{"compound": "Pd3Au3Sn2", "space_group": "R-3m", "method": "GGA-PBEsol", "formation energy [eV/atom]": -0.28}
{"compound": "NaHgAs3O6", "space_group": "R3", "method": "GGA-PBEsol", "density [g/cm³]": 4.390, "mean distance to the nearest neighbour [Å]": 1.849, "lattice constant a [Å]": 9.764, "lattice constant c [Å]": 7.482, "mean distance from the Na site to its 9 nearest neighbours [Å]": 2.967}
{"compound": "WGeSi", "space_group": "C2/m", "method": "r²SCAN", "lattice constant a [Å]": 12.66, "lattice constant b [Å]": 3.270, "lattice constant c [Å]": 8.632, "density [g/cm³]": 11.06, "mean distance to the nearest neighbour [Å]": 2.610, "β of the conventional cell [°]": 106.9}
{"compound": "WO3", "space_group": "P4/nmm", "system": "+0.75% uniaxial strain along [001]", "method": "PW91", "volume [Å³/atom]": 14.4, "experimental value": "unstrained WO3 (P4/nmm): volume = 13.83 Å³/atom (diffraction)"}